Simulation summary

Calculations on Ti2S [P-3m1] (on the lattice of Zr2S) with DFT-PBEsol (remark: doubtful) yield a ρ(300 K) of 108.5 μΩ-cm. Experiment gives unstrained Ti2S (Pnnm) a resistivity of 300 μΩ cm (293 K). With DFT-PBEsol, we obtain for zinc-blende MgSe [F-43m] a mean electronic dielectric constant ε∞ of 4.761, a zero-frequency electronic refractive index (directional average) of 2.182 and a double refraction (ne − no) of 0.000. Experiment gives MgSe (rock salt, Fm-3m) an electronic permittivity of 5.9 and a refractive index of 2.44 (at 589 nm). Calculations on Ba2Ga4TeSe7 [Pm] with BEEF-vdW yield an orientationally averaged effective hole mass (harmonic average) of 0.804 m_0 and a ΔE_mix vs. Cccm BaGa2Te4 and Cccm BaGa2Se4 of 6.733 meV per atom. Calculations on AgIn3Ga2S4Se4 [P-4] with DFT-PBEsol yield a transverse sound velocity vt of the polycrystalline aggregate of 1.836 km/s and a ΘD (elastic) of 209.2 K. Calculations on YbNi2Si2 [I4/mmm] (+1.5% biaxial strain in the (100) plane, other dimensions held) with DFT-PBEsol yield a lowest zone-center optical phonon frequency (negative if imaginary) of 124.0 cm-1. Calculations on ScPdSi [P-62m] with DFT-PBEsol yield a N(E) within ~0.2 eV of EF of 0.554 states/eV per atom, a GH of 72.55 GPa, a Young's modulus E in the Hill approximation of 186.6 GPa, a C11 of 237.4 GPa, a C12 of 78.86 GPa and a C13 of 118.0 GPa. Calculations on Ti2Ru3P2 [R3m] with PET-MAD-S 1.6 (machine-learned potential) yield a GH of 82.09 GPa, a Young's modulus E in the Hill approximation of 216.0 GPa, a C11 of 322.4 GPa, a C12 of 145.1 GPa, a C13 of 138.1 GPa and a C33 of 275.5 GPa. With DFT (LDA), we obtain for Hg4SSe2Te [P4/mmm] (remark: doubtful: it includes the strain energy of another functional's geometry) an E_f of -0.11 eV per atom. With PET-MAD-S 1.6 (machine-learned potential), we obtain for BeZn3S3Te [P3m1] (remark: without LO-TO splitting) a highest optical phonon frequency at Γ of 594 cm-1. With mBJ, we obtain for PtSeO4 [I-4] (remark: doubtful) an orientationally averaged effective hole mass (harmonic average) of 3.490 m_0. Calculations on PdNiBr6 [R-3] with revTPSS (remark: not the ground state; doubtful: it includes the strain energy of another functional's geometry) yield an E_f of -0.26 eV per atom. With DFT-r2SCAN, we obtain for Ga2AsBi [I-42d] a lattice parameter along the a axis of 6.017 angstrom, a lattice constant c of 11.92 angstrom, a ρ of 6.513 g/cm³, an average nearest-neighbor distance of 2.542 angstrom and an average distance between Bi and its 4 nearest neighbours of 2.725 angstrom. Calculations on MnSnF6 [P-1] with DFT-PBEsol (remark: not the ground state) yield a net magnetic moment μ of 0.62 μ_B/atom. Calculations on Ca2LaLu [P4mm] with HISS yield a V/N of 40.1 Å³/atom. Calculations on CsKSbF6 [P3m1] with DFT-r2SCAN yield a bulk modulus K of 26 GPa. Calculations on Y2AuAg [Amm2] with DFT-PBEsol yield a lowest zone-center optical phonon frequency (negative if imaginary) of 80.12 cm-1. With PET-OMat-S (machine-learned potential), we obtain for Pt7Pd [Fm-3m] a lowest zone-center optical phonon frequency (negative if imaginary) of 82.40 cm-1. Calculations on Ti2RhPtGa2 [P-6m2] with DFT-r2SCAN yield an E_f of -0.84 eV per atom. Calculations on SbGa3N3As [Cm] with HISS yield a calculated band gap Eg of 1.17 eV. With PBEsol0+SOC, we obtain for fergusonite lutetium orthoniobate [C2/c] a calculated band gap Eg of 5.97 eV. Calculations on Ti2VIr2CuGa2 [P-4m2] with DFT-PBEsol yield a bulk modulus K of 201 GPa. With DFT-r2SCAN, we obtain for InGa2AlP3Sb [Cm] a CBM effective mass of 0.17 m_0. With DFT-PBEsol, we obtain for HfRuCoP2 [I-4m2] a N(E) within ~0.2 eV of EF of 0.430 states/eV per atom, a GH of 94.17 GPa, a Young's modulus E in the Hill approximation of 248.9 GPa, a C11 of 354.5 GPa, a C12 of 149.6 GPa and a C13 of 175.1 GPa. With DFT-HSE06, we obtain for FrCs2TaO4 [I-42m] a calculated minimum direct energy gap of 4.605 eV. Calculations on Sc2AuAg3 [P4mm] with mBEEF (remark: doubtful: it includes the strain energy of another functional's geometry) yield an E_f of -0.55 eV per atom. Calculations on Fr2NaBiH2F4 [I4/mmm] with r2SCAN+D3(BJ) yield an E_f of -1.89 eV per atom. Calculations on RhNi7 [Fm-3m] with rSCAN yield a net magnetic moment μ of 0.75 μ_B/atom. With DFT-HSE06, we obtain for ZrNbW2N2 [Amm2] a calculated band gap Eg of 0.00 eV. Calculations on cubic strontium ferrate(IV) (+4.5% uniaxial strain along [001], other dimensions held) with r2SCAN+rVV10 yield a N(E) within ~0.2 eV of EF of 0.148 states/eV per atom, a spin polarization near the Fermi level of 36.50 %, a maximum site-projected spin moment of 3.424 μB, a strain energy per atom of 16.06 meV per atom and an axial stress under uniaxial loading (tensile positive) of 10.20 GPa. In the lab, SrFeO3 (Pm-3m) shows an ordered moment of 2.96 μB (for Fe, at 2 K, by neutron diffraction, on a single crystal). With DFT-HSE06, we obtain for Sc2GeO [P63/mmc] an E_f of -1.81 eV per atom. Calculations on CaAgRhH6 [F-43m] (+1.5% uniaxial strain along [001]) with DFT-HSE06 yield a calculated minimum direct energy gap of 4.635 eV. Calculations on SrFeRhP2 [I-4m2] with LAK yield an E_f of -0.71 eV per atom.